Simulation summary

With r2SCAN+rVV10, we obtain for Tl$_{4}$BaV$_{2}$O$_{8}$ (#136) a volume of 19 A^3/atom.
With r2SCAN, we obtain for Lu$_{5}$(BO$_{3}$)$_{3}$(CO$_{3}$)$_{3}$ (#143) an E$_{form}$ of -2.8 eV atom⁻¹.
With r2SCAN, from the Fermi surface, we obtain for Mn2AgAu (I4/mmm) a directionally averaged Drude plasma energy of 5.23 eV.
Calculations on PtIn$_{8}$Bi$_{2}$ (#123) with r2SCAN yield a volume of 27 A^3/atom.
With r2SCAN, we obtain for Zr$_{2}$O$_{2}$TeS (#99) a magnetization M of 0.0 μ_B/atom.
With PBEsol, we obtain for LiBaAuSnAs (#129) a room-temperature resistivity of 33 uOhm cm.
With r2SCAN, we obtain for Y$_{2}$PtZn (#225) an E$_{form}$ of -0.8 eV atom⁻¹.
With r2SCAN, we obtain for arsenopyrite FeAsS a volume of 14 A^3/atom. Measurements on FeAsS (P21/c) find a volume of 14.62 Å³/atom (diffraction).